Computed values

When BaNiF4 [Cmc21] is calculated with DFT-HSE06, the lattice parameter along the a axis is 4.154 Å, the b is 14.700 Å and the length of lattice vector c is 5.845 Å. Measurements on it find a = 4.14 Å (on the paper's own axes).
We ran r2SCAN+rVV10 on tetragonal cerium vanadate [I4_1/amd, tetragonal] and found that its lattice parameter along the a axis is 7.348 Å and its length of lattice vector c is 6.454 Å. When it is measured, a = 7.354, c = 6.488 Å (wakefieldite, zircon type, natural mineral with small Pb content).
When CdSb-type zinc monoantimonide is calculated with LAK, the lattice parameter along the a axis is 6.394 Å, the b is 7.909 Å and the length of lattice vector c is 8.379 Å. When ZnSb (Pbca) is measured, a = 6.162 Å (orthorhombic ZnSb, single crystal, 9 K, single-crystal XRD, on the paper's own axes).
When ScCl3 [R-3] is calculated with BEEF-vdW, the lattice parameter along the a axis is 6.491 Å and the length of lattice vector c is 18.529 Å. In the lab, it shows a = 6.384, c = 17.78 Å (BiI3 type).
We ran HSEsol on osmium ditelluride [Pa-3, cubic] and found that its lattice parameter along the a axis is 6.354 Å. When it is measured, a = 6.382 Å (pyrite type).
When monoclinic TlGaSe2 [C2/c] is calculated with r2SCANh, the lattice parameter along the a axis is 10.860 Å, the b is 10.810 Å, the length of lattice vector c is 15.826 Å and the crystallographic angle β is 99.94 deg. In the lab, it shows a = 10.772, b = 10.771, c = 15.636 Å (monoclinic layered, literature crystal structure, on the paper's own axes).
When OsSe2 [Pa-3] is calculated with revPBE+D3, the lattice parameter along the a axis is 5.930 Å. Measurements on it find a = 5.93 Å (C2 (pyrite type)).
When perovskite gadolinium manganite is calculated with DFT-r2SCAN, the lattice parameter along the a axis is 5.836 Å, the b is 7.450 Å and the length of lattice vector c is 5.329 Å. Experimentally, it has a = 5.866, b = 7.431, c = 5.318 Å (diffraction, on the paper's own axes).
When pyrophanite (manganese titanate) is calculated with r2SCAN+D4, the lattice parameter along the a axis is 5.107 Å and the length of lattice vector c is 14.163 Å. When it is measured, a = 5.14, c = 14.36 Å (E2_2 (ilmenite type)).
When PtTe [R-3m, rhombohedral] is calculated with HSE06+D3, the lattice parameter along the a axis is 3.924 Å and the length of lattice vector c is 19.203 Å. As measured, it has a = 3.961, c = 19.815 Å (ZrCl-type rhombohedral, 200 K, hexagonal setting, single crystal x-ray diffraction).
When vulcanite CuTe [Pmmn] is calculated with revTPSS, the lattice parameter along the a axis is 3.168 Å, the b is 3.937 Å and the length of lattice vector c is 7.137 Å. Experiment gives it a = 3.15 Å (powder X-ray diffraction, on the paper's own axes).
We ran PBE+U on Co3O4 [Fd-3m] and found that its lattice parameter along the a axis is 8.163 Å. When it is measured, a = 8.083 Å (spinel).
When chalcopyrite manganese germanium diarsenide is calculated with MS2, the lattice parameter along the a axis is 5.776 Å and the length of lattice vector c is 10.972 Å.
We ran DFT-r2SCAN on α-dysprosium(III) sulfide and found that its lattice parameter along the a axis is 7.307 Å, its b is 3.875 Å and its length of lattice vector c is 15.170 Å. As measured, Dy2S3 (Pnma) has a = 10.624, b = 3.866, c = 10.444 Å (X-ray diffraction, on the paper's own axes).
When tetragonal BiOBr [P4/nmm] is calculated with HSE06+D3, the lattice parameter along the a axis is 3.887 Å and the length of lattice vector c is 7.928 Å. Experiment gives it a = 3.915, c = 8.076 Å (tetragonal).
When potassium ferrite [Pbca, orthorhombic] is calculated with vdW-DF-cx, the lattice parameter along the a axis is 5.520 Å, the b is 11.102 Å and the length of lattice vector c is 15.869 Å. Experiment gives KFeO2 (Pbca) a = 5.577, b = 11.227, c = 15.89 Å (diffraction, on the paper's own axes).